Calculated properties

## trigonal ordered Mg0.25Zn0.75O (P3m1), point defect V_O^0 (site 2 of 4), 32-atom simulation cell
HSE06@PBE results
computed widest gap near the Fermi level: 1.686 eV
computed gap between filled and empty levels: 1.686 eV
experiment: Mg0.25Zn0.75O (alloy, P63mc): band gap = 3.83 eV (film, optical absorption)

## 1:2 ordered perovskite Ba3MgNb2O9, point defect V_O^0 (next to 1 Mg and 1 Nb), 30-atom simulation cell
LDA results
computed widest gap near the Fermi level: 2.272 eV
computed gap between filled and empty levels: 0.000 eV